Calculated properties

orthorhombic MgGeN2 (space group Pna21), (100) surface, 13.7 Å film | HSE06@PBE | calculated VBM–CBM gap 2.71 eV [experiment: MgGeN2 (Pna21): band gap 4.28 eV (film, optical transmittance)]
rhombohedral ScAl5N6 (space group R3), S incorporated on the N sublattice (S_N) (site 4 of 4), site fraction 1/12 | GGA-PBE | substitution energy E_sub 2.45 eV
orthorhombic MoFe2B4(001) (space group Immm), t_film = 12.6 Å | GGA-PBE | DOS within ~0.2 eV of EF 0.499 states/eV per atom | spin polarization near the Fermi level -47.88 % | largest atomic spin magnetic moment 1.735 μ_B
B2 PdCu (space group Pm-3m), Ag substituting for Cu, 1 in 16 | GGA-PBE (remark: doubtful: it includes the strain energy of another functional's geometry) | substitution energy E_sub 0.47 eV
tetragonal Cr3GeN(100) (space group P-421m), t_film = 5.3 Å | LDA (remark: doubtful: it includes the strain energy of another functional's geometry) | γ_surf 2.32 J/m²
rhombohedral ordered Sr0.2Ca0.8S(11-20) (space group R-3m), t_film = 6.1 Å | GGA-PBEsol | γ_surf 1.04 J/m²
rhombohedral NaHFCl(11-20) (space group R3m), t_film = 4.1 Å | PBE0@PBE | calculated direct band gap 7.440 eV
titanium mononitride, neutral H interstitial (H_i), 32-atom supercell, Ti-rich conditions | WC (remark: doubtful: it includes the strain energy of another functional's geometry) | formation energy 2.17 eV
KMnS2 (space group C2/c), (001) surface, 7.3 Å film | SevenNet-0 (machine-learned potential) | γ_surf 0.46 J/m²
Y4AsO4Cl (space group P2/m) | LAK (remark: doubtful: it includes the strain energy of another functional's geometry) | E_f -3.31 eV atom⁻¹
MoC (space group F-43m) | GGA-PBE | cell parameter a 4.686 Å | density 6.969 g/cm3 | average nearest-neighbour interatomic distance 2.029 Å | average distance between Mo and its 4 nearest neighbours 2.029 Å [experiment: MoC (phase not stated): density 9.15 g/cm³ (298 K)]
tetragonal ordered Sn0.5Si0.5O2(100) (space group P-421m), t_film = 6.8 Å | GGA-PBEsol | ionisation energy 7.43 eV
NiAs-type PtSb(11-20) (space group P63/mmc), t_film = 6.3 Å | GGA-PBE | average nearest-neighbour interatomic distance 2.688 Å | film thickness measured between the outermost atomic centers 4.263 Å | smallest interatomic separation 2.646 Å
rhombohedral carbon(10-11) (space group R-3), hydrogen-terminated film, 3.9 Å thick | r²SCAN | electron affinity 0.72 eV
orthorhombic GaAl2Sb3(100) (space group Imm2), t_film = 6.5 Å | revPBE+D3 (remark: doubtful: it includes the strain energy of another functional's geometry) | γ_surf 0.76 J/m²
tetragonal TaWMo(100) (space group I4mm), t_film = 4.8 Å | GGA-PBE | DOS within ~0.2 eV of EF 1.153 states/eV per atom